Calculated properties

β-Si3N4 (space group P63/m)
functional: PET-OMat-S+D3(BJ) (machine-learned potential)
volume per atom: 10.4 A^3/atom
observed: volume = 10.39 Å³/atom (200 K, diffraction)

AlZnSc2 (space group Fm-3m)
functional: DFT (PBEsol)
volume per atom: 18.5 A^3/atom